Computed values

With r2SCAN, we obtain for Nb3WO8 in C2/m, No. 12 a mean atomic volume of 11.6 Å^3/atom. With PET-OMAD-S (machine-learned potential), we obtain for LaRhGe3 in I4mm, No. 107 a mean atomic volume of 19.3 Å^3/atom. With PBEsol, we obtain for CoAuSb4 in P2/m a mean atomic volume of 22.6 Å^3/atom. With PET-MAD-S 1.6 (machine-learned potential), we obtain for ordered Sn0.5Si0.5C in Imm2, No. 44 a mean atomic volume of 13.6 Å^3/atom. In the lab, NbPS (Immm) shows a volume of 16.08 Å³/atom (diffraction). With PBE, we obtain for NbPS in Immm, No. 71 a mean atomic volume of 16.3 Å^3/atom. When K3Sb (Fm-3m) is measured, the volume is 38.29 Å³/atom (diffraction). Calculations on cubic K3Sb with PBEsol yield a mean atomic volume of 37.0 Å^3/atom. As measured, ZrAl3 (I4/mmm) has a volume of 17.26 Å³/atom (diffraction). With SevenNet-l3i5 (machine-learned potential), we obtain for tetragonal ZrAl3 a mean atomic volume of 17.5 Å^3/atom. With r2SCAN, we obtain for SnGeSi2O8 in Imm2 a mean atomic volume of 9.2 Å^3/atom.